Computed values

Cd3ZnS4 (P-4m2) by PET-OMAD-S (machine-learned potential) => VRH shear modulus G 19.95 GPa, E_VRH 54.19 GPa, C11 96.72 GPa, C12 36.89 GPa, C13 56.50 GPa, C33 81.23 GPa
B2 NiAl (Pm3̄m, no. 221) by PET-OMAD-S (machine-learned potential) => VRH shear modulus G 61.54 GPa, E_VRH 163.1 GPa, C11 187.7 GPa, C12 139.6 GPa, C44 113.2 GPa, highest Gamma-point phonon wavenumber of the calculated cell 332.1 cm^-1 [experiment: shear modulus 70 GPa (single crystal, aggregate average of measured single-crystal constants), Young's modulus 188 GPa (B2, polycrystal, 298 K, stoichiometric), C11 212 GPa, C12 143 GPa (B2, single crystal, 298 K), C44 112.1 GPa (single crystal)]
trigonal CdHgSe₂ (P3m1, no. 156) by PBEsol => VRH shear modulus G 14.03 GPa, E_VRH 38.59 GPa, C11 71.57 GPa, C12 45.22 GPa, C13 37.14 GPa, C33 81.40 GPa
trigonal GaAl₂N₃ (P3m1, no. 156), -2% (0001) biaxial strain by PBEsol => VRH shear modulus G 114.0 GPa, E_VRH 292.5 GPa, C11 425.8 GPa, C12 151.9 GPa, C13 100.1 GPa
rhombohedral CaCN₂ (R3̄m, no. 166) by r2SCAN => VRH shear modulus G 19.98 GPa, E_VRH 55.13 GPa, C11 105.7 GPa, C12 38.60 GPa, C13 57.31 GPa
cubic SrPb₃Se₄ (Pm3̄m, no. 221) by PET-OMAD-S (machine-learned potential) => VRH shear modulus G 22.90 GPa, E_VRH 59.11 GPa, highest Gamma-point phonon wavenumber of the calculated cell 151.9 cm^-1, mixing enthalpy with respect to Fm3̄m SrSe and Fm3̄m PbSe -8.001 meV per atom, Poisson's ratio ν_H in the Hill approximation 0.291, longitudinal sound speed in the polycrystalline material 3.240 km/s
monoclinic ScAlN₂ (C2/m, no. 12) by PET-OMAD-S (machine-learned potential) => VRH shear modulus G 81.88 GPa, E_VRH 213.3 GPa, highest Gamma-point phonon wavenumber of the calculated cell 697.3 cm^-1, Poisson's ratio ν_H in the Hill approximation 0.302, longitudinal sound speed in the polycrystalline material 8.929 km/s, isotropic aggregate V_S 4.753 km/s
chalcopyrite CdSnAs₂ by PET-OMAD-S (machine-learned potential) => VRH shear modulus G 24.58 GPa, E_VRH 64.01 GPa, C11 75.81 GPa, C12 43.71 GPa, C13 43.31 GPa, C33 73.41 GPa [experiment: Young's modulus 75 GPa]
2H-AgInO₂ (P6₃/mmc, no. 194) by PBEsol => VRH shear modulus G 31.73 GPa, E_VRH 87.70 GPa, C11 170.9 GPa, C12 72.56 GPa, C13 90.42 GPa
tetragonal CuIr (P4/mmm, no. 123) by MACE-MPA-0 (machine-learned potential) => VRH shear modulus G 65.58 GPa, E_VRH 178.8 GPa, C11 356.0 GPa, C12 175.5 GPa, C13 186.0 GPa, C33 219.1 GPa
tetragonal MoRuNiAl (P4mm, no. 99) by MACE-MPA-0 (machine-learned potential) => VRH shear modulus G 89.47 GPa, E_VRH 232.7 GPa, C11 323.6 GPa, C12 103.7 GPa, C13 159.7 GPa, C33 255.0 GPa
Al2PAs (P3m1), +1.2% biaxial strain in the (0001) plane by PBEsol => VRH shear modulus G 40.89 GPa, E_VRH 103.5 GPa, C11 132.4 GPa, C12 49.14 GPa, C13 36.49 GPa
tetragonal InGaN₂ (P4̄m2, no. 115) by PET-OMAD-S (machine-learned potential) => VRH shear modulus G 70.21 GPa, E_VRH 182.6 GPa, C11 268.1 GPa, C12 61.03 GPa, C13 123.8 GPa, C33 216.7 GPa
wurtzite GaN (P63mc), at 12 GPa by PBEsol => VRH shear modulus G 107.1 GPa, E_VRH 279.7 GPa, C11 395.9 GPa, C12 181.9 GPa, C13 141.4 GPa [experiment: GaN (P63mc) at ambient pressure: Young's modulus 290 GPa, C12 145 GPa (298 K); GaN (wurtzite, P63mc) at ambient pressure: shear modulus 121 GPa (single crystal, indentation), C11 360.7 GPa (0 K, antenna-transmission acoustic resonance), C13 106 GPa (single crystal, bulk)]
rhombohedral NaLaO₂ (R3̄m, no. 166) by PBEsol => VRH shear modulus G 35.52 GPa, E_VRH 91.05 GPa, C11 179.5 GPa, C12 66.10 GPa, C13 31.64 GPa
cubic VFeBi (F4̄3m, no. 216) by PET-OMat-S (machine-learned potential) => VRH shear modulus G 25.50 GPa, E_VRH 72.25 GPa, C11 239.1 GPa, C12 96.62 GPa, C44 10.63 GPa, Poisson's ratio ν_H in the Hill approximation 0.416